We ran G0W0 and the Wannier-Mott model, for the lowest exciton, which may be dark or indirect on tetragonal intermetallic RuIn3 (No. 136) (on the r2SCAN structure) (remark: estimated for the indirect exciton, with the direct one at 0.88 eV, and with the binding by the Wannier–Mott model) and found that its calculated opt. band gap is 0.47 eV. When Sr3Ti2O7 (I4/mmm) is measured, the band gap is 3.44 eV (powder, 295 K, diffuse reflectance). We ran G0W0 and the Bethe-Salpeter equation, for the lowest exciton, which may be dark or indirect on Ruddlesden–Popper Sr3Ti2O7 (on the r2SCAN structure) (remark: estimated for the indirect exciton, with the direct one at 3.65 eV) and found that its calculated opt. band gap is 3.32 eV. As measured, PtAs2 (Pa-3) has a band gap of 0.55 eV. We ran G0W0 and the Wannier-Mott model, for the lowest exciton, which may be dark or indirect on pyrite-type PtAs2 (on the r2SCAN structure) (remark: estimated for the indirect exciton, with the direct one at 1.23 eV, and with the binding by the Wannier–Mott model) and found that its calculated opt. band gap is 0.48 eV. When orthorhombic Bi6Cu3S10I (No. 62) (on the r2SCAN structure) is calculated with G0W0 and the Wannier-Mott model, for the lowest exciton, which may be dark or indirect (remark: with the binding by the Wannier–Mott model), the calculated opt. band gap is 1.25 eV. Experimentally, Sr3Cu2Sc2O5S2 (I4/mmm) has a band gap of 3.11 eV (powder, diffuse reflectance). When tetragonal Sr3Cu2Sc2O5S2 (No. 139) (on the r2SCAN structure) is calculated with G0W0 and the Bethe-Salpeter equation, for the lowest exciton, which may be dark or indirect, the calculated opt. band gap is 3.03 eV. When kesterite-type Cu2ZnSnS4 (on the r2SCAN structure) is calculated with G0W0 and the Wannier-Mott model, for the lowest exciton, which may be dark or indirect (remark: with the binding by the Wannier–Mott model), the calculated opt. band gap is 1.17 eV. We ran G0W0 and the Bethe-Salpeter equation, for the lowest exciton, which may be dark or indirect on hexagonal La2O2S (on the r2SCAN structure) (remark: estimated for the indirect exciton, with the direct one at 4.44 eV) and found that its calculated opt. band gap is 4.11 eV. As measured, DyVO4 (I41/amd) has an optical gap of 3.72 eV (roughly, at an unstated temperature, by diffuse reflectance, on a polycrystal). When tetragonal DyVO4 (dysprosium vanadium oxide) (No. 141) (on the r2SCAN structure) is calculated with G0W0 and the Bethe-Salpeter equation, for the lowest exciton, which may be dark or indirect (remark: 4f levels left out), the calculated opt. band gap is 3.93 eV. As measured, PbVO2(SeO3)F (orthorhombic) has a band gap of 2.69 eV. We ran G0W0 and the Bethe-Salpeter equation, for the lowest exciton, which may be dark or indirect on PbVO2(SeO3)F (Pbca) (on the r2SCAN structure) and found that its calculated opt. band gap is 3.06 eV. In the lab, Sr2TiO4 (I4/mmm) shows a band gap of 3.33 eV (Ruddlesden-Popper n=1 layered perovskite, tetragonal, powder, UV-Vis diffuse reflectance). We ran G0W0 and the Bethe-Salpeter equation, for the lowest exciton, which may be dark or indirect on Ruddlesden-Popper Sr2TiO4 (I4/mmm) (on the r2SCAN structure) (remark: estimated for the indirect exciton, with the direct one at 3.65 eV) and found that its calculated opt. band gap is 3.36 eV. As measured, RbCuZrS3 (Cmcm) has a band gap of 1.44 eV (diffuse reflectance). We ran G0W0 and the Bethe-Salpeter equation, for the lowest exciton, which may be dark or indirect on orthorhombic RbCuZrS3 (rubidium copper zirconium sulfide) (No. 63) (on the r2SCAN structure) and found that its calculated opt. band gap is 1.47 eV.